Computed values

N₂O₇Si [P6₃/m]
functional: LDA
theoretical bandgap: 0.00 eV

fluorite-type Ga₂Pt
functional: PBE
density of states within about 0.2 eV of the Fermi energy: 0.377 states/eV per atom
⟨vF⟩: 10.65 10⁵ m/s

C₃Ta₂V [I4/mmm], (001) in-plane biaxial strain of -0.75%
functional: r2SCAN
cell volume per atom: 10.5 Å³ per atom

rhombohedral LaNiO₃
functional: PBEsol
density of states within about 0.2 eV of the Fermi energy: 0.374 states/eV per atom

zinc-blende CuCl [F-43m], -1.5% biaxial strain in the (110) plane
functional: PBE
cell volume per atom: 19.7 Å³ per atom
lab value: unstrained CuCl (F-43m): volume = 19.90 Å³/atom (diffraction)

NbAs [I41md]
functional: LDA
crystal density: 8.245 g/cc
average nearest-neighbor distance: 2.591 Å
cell length a: 3.422 Å
cell length c: 11.54 Å
average As-site bond length (6 nearest neighbors): 2.595 Å
lab value: density = 7.93 g/cm³ (tetragonal), a = 3.452, c = 11.68 Å (NbAs type)

ordered W₀.₅Mo₀.₅Se₂ [P-3m1]
functional: rev-vdW-DF2
enthalpy of formation: -0.62 eV/atom

ordered Ga₀.₅Al₀.₅P₀.₅Sb₀.₅ [P3m1]
functional: PBE
bulk modulus B0: 58 GPa

LaPdInGa [Cmmm], on the lattice of LaNiInGa
functional: vdW-DF
density of states within about 0.2 eV of the Fermi energy: 0.696 states/eV per atom

La₄O₁₂Zr₃ [R-3], (10-10) in-plane biaxial strain of -0.8%
functional: PET-MAD-S 1.6 (machine-learned potential)
cell volume per atom: 13.6 Å³ per atom

Tl3AsSe3 [R3m]
functional: PBE
theoretical bandgap: 0.73 eV
lab value: band gap = 1.3 eV

CuLiO₄V [Imma], (010) in-plane biaxial strain of -1.5%
functional: PBEsol
cell volume per atom: 9.9 Å³ per atom
lab value: unstrained CuLiO4V (Imma): volume = 10.29 Å³/atom (diffraction)

TaWGe [P3m1]
functional: PBEsol
enthalpy of formation: 0.26 eV/atom

rutile GeO2 [P42/mnm]
functional: r²SCAN+D3(BJ)
remark: doubtful: it includes the strain energy of another functional's geometry
structural energy difference relative to the Fd-3m form: -314.0 meV/atom

N₂O₂Sc₂W [P-6m2]
functional: MACE-MPA-0 (machine-learned potential)
lowest zone-centre optic mode frequency (negative when imaginary): -269.2 1/cm

FeTaO4 [F222], -0.8% uniaxial strain along [100]
functional: PBEsol
first-shell Fe bond distance (max.): 2.115 Å
average lateral strain: 0.306 %

Li2Mn2BiO6 [C2/m]
functional: r2SCAN
max. atomic spin moment ms: 3.670 Bohr magnetons

O₂Ti [P4₂/nmc]
functional: GW (G0W0 from PBE)
theoretical bandgap: 3.78 eV
lab value: O2Ti (phase not stated): band gap = 3.2 eV

BaGa₄Ti [P6/mmm]
functional: PBEsol
density of states within about 0.2 eV of the Fermi energy: 0.886 states/eV per atom
max. atomic spin moment ms: 0.499 Bohr magnetons

rock-salt BrNa, (001) in-plane biaxial strain of +2.4%
functional: PBE
crystal density: 3.018 g/cc
average nearest-neighbor distance: 2.977 Å
smallest first-neighbour distance of sodium: 2.977 Å
first-shell Na bond distance (max.): 3.083 Å
εzz (z normal to the (001) plane): -1.127 %
lab value: unstrained BrNa (cubic, Fm-3m): density = 3.203 g/cm³ (298 K)

CuAu-ordered Ga2PAs [P-4m2], -1.6% biaxial strain in the (001) plane
functional: PBE
mh* (harmonic average over directions): 0.131 m_0
strain energy: 4.531 meV/atom
average in-plane stress (σxx + σyy)/2 (tensile > 0): -2.041 GPa

delta3-MoN, under uniaxial strain of +3% in the [0001] direction, other dimensions fixed
functional: PBE
density of states within about 0.4 eV of the Fermi energy: 0.442 states/eV per atom

AsCa₆Cl₆P [P4/mmm]
functional: PET-OMAD-S (machine-learned potential)
remark: without LO-TO splitting
highest optical phonon frequency at Γ: 290 1/cm

AlBN₂ [P-62m]
functional: LDA
cell volume per atom: 10.6 Å³ per atom